DFT results

hexagonal SrPdCu4 (P-6m2, #187); HSE06; atomic volume: 17 Å^3/atom
hexagonal CuCo5 (P-62m, #189); r2SCAN; atomic volume: 11 Å^3/atom
orthorhombic CaAuP (Amm2, #38); TM; atomic volume: 21 Å^3/atom [measured: CaAuP (P63/mmc): volume = 20.47 Å³/atom (diffraction)]
monoclinic Ag2CdGeSe2Te2 (C2, #5), -0.5% uniaxial strain parallel to [010]; r2SCAN; atomic volume: 29 Å^3/atom